Simulation summary

Compound & Space group & Case & Method & Remark & Result & lab value \\
\hline
Y2NiPdSi & Cm & - & HSE03 & - & calculated band gap 0.00 eV & - \\
ZnSnWO6 & P-31c & - & evGW0@r²SCAN & - & calculated band gap 4.12 eV & - \\
ScAgSn & P6_3mc & - & PBEsol & - & volume 20.8 Å³/atom & ScAgSn (P-62m): volume 20.94 Å³/atom (293 K, diffraction) \\
Co2PtNi2 & C2/m & (0 0 1) surface plane, 8.1 Å thin film & PBEsol+DMFT & - & largest lasting moment of a d shell in the paramagnet 1.854 μB; largest instantaneous moment of a d shell 1.971 μB & - \\
Ti2CO & I4_1/amd & N-for-C substitution, 1 out of 8 & HSE06 & - & substitution energy -1.18 eV & - \\
Ni15Sn4Sb & P4/mmm & Zn-for-Ni substitution (site 5 of 6), doped with 3.33% zinc & r2SCAN & - & lattice constant a 3.694 Å; lattice constant c 18.54 Å; mean distance from the doped site to its 12 nearest neighbours 2.639 Å; change in volume per atom 0.857 % & - \\
La2YIn3Se5S & P1 & - & SevenNet-l3i5 (machine-learned potential) & - & formation energy -1.34 eV/atom & - \\
KHO & P21/c & - & HSE06 & - & volume 14.1 Å³/atom & volume 14.04 Å³/atom (diffraction) \\
AgCd2GaS4 & I-42m & - & PBEsol & without LO-TO splitting & highest zone-center phonon 334 cm-1 & - \\
CaPb4S5 & Immm & (0 1 0) surface plane, 8.8 Å thin film & LAK & doubtful: it includes the strain energy of another functional's geometry & surface energy 0.33 J/m2 & - \\
La2PdRh & Pm & - & HSE06 & - & density of states within about 0.4 eV of the Fermi level 0.505 states/eV per atom; energy of mixing from LaRh and LaPd in the Cmcm structure -13.69 meV/atom & - \\
Pt4Zn3Ga & C2/m & - & r2SCAN & - & density of states within about 0.4 eV of the Fermi level 0.207 states/eV per atom & - \\
V12Co3Pd & Fm-3 & - & PBEsol & - & density of states within about 0.4 eV of the Fermi level 1.111 states/eV per atom; energy of mixing from V3Co and V3Pd in the Pm-3n structure 1.133 meV/atom & - \\
LaSnSe & I4/mmm & neutral Sn-on-Se antisite defect, periodic cell with 30 atoms & PBEsol & - & density of states within about 0.4 eV of the Fermi level 0.380 states/eV per atom & - \\
Sc4RhCu2Ga & R-3m & (10-10) surface plane, 5.3 Å thin film & r2SCAN & - & surface energy 1.59 J/m2 & - \\
Nb2WMo & Fm-3m & - & LDA & - & calculated band gap 0.00 eV & - \\
AuIn3SnSb & Pmm2 & Bi-for-Sn substitution, 1 out of 4 & PBEsol & doubtful & substitution energy -0.01 eV & - \\
BeTlBr3 & C2/m & (0 0 1) surface plane, 10.8 Å thin film & r2SCAN & - & surface energy 0.05 J/m2 & - \\
Ga6PAs5 & C2 & neutral Cu interstitial, 36 atoms per supercell, pure elements as reference & HSE06 & doubtful: it includes the strain energy of another functional's geometry & formation energy 2.40 eV & - \\
Co2Ni & I4_1/amd & (0 0 1) surface plane, 10.3 Å thin film & PBEsol+SOC & - & density of states within about 0.2 eV of the Fermi level 1.208 states/eV per atom; largest spin moment on one atom 1.891 μB; largest orbital moment on one atom, in size 0.101 μB & - \\
Rb2ScAgF6 & Fm-3m & neutral Ag-on-Rb antisite defect, 30 atoms per supercell, pure elements as reference & vdW-DF2 & doubtful: the cell's symmetry or starting geometry may have kept it from a lower structure & formation energy 4.49 eV & - \\
In5GaP6 & P3m1 & - & PBE0 & - & calculated widest gap near the Fermi level 1.964 eV; calculated gap between filled and empty levels 1.964 eV & - \\
NiSeS & P2_13 & (0 0 1) surface plane, 5.7 Å thin film & HISS & doubtful & calculated band gap 1.82 eV & - \\
epsilon1-Cu3Ge & - & (0 0 1) surface plane, 13.5 Å thin film & HSE06 & - & calculated band gap 0.00 eV & - \\
Al6Te7Se & Pm & - & rev-vdW-DF2 & - & mean distance from Se to its 3 nearest neighbours 2.691 Å; mean distance from Te to its 3 nearest neighbours 2.756 Å & - \\
Hf3IrAl3Si2 & P31m & Ge-for-Si substitution, 1 out of 6 & HSE12s & - & density of states within about 0.4 eV of the Fermi level 0.470 states/eV per atom & - \\
Sc2Te3 & R-3c & (0001) surface plane, 9.9 Å thin film & HISS & - & calculated band gap 1.55 eV & - \\
VPtS2Se2 & C2/m & sheet, layer number N = 1 & r²SCAN+D3(BJ) & - & work function 5.68 eV & - \\
Mg3Si2 & - & (100) film, thickness ≈ 8 Å, In substituted for the outermost Mg & HSE06 & - & calculated band gap 0.00 eV & - \\
KNaTeBr6 & P312 & (11-20) surface plane, 14.7 Å thin film & PBEsol & - & ionization potential 6.12 eV & - \\
CdHg5Te6 & P1 & Zn substituting for Hg (site 3 of 5), 1 in 10 & HSE06 & - & calculated widest gap near the Fermi level 0.259 eV; calculated gap between filled and empty levels 0.259 eV & - \\
Sr3Pt4Ga7 & P-1 & neutral missing Ga atom (5-fold site), periodic cell with 28 atoms & MS1 & - & density of states within about 0.4 eV of the Fermi level 0.416 states/eV per atom & - \\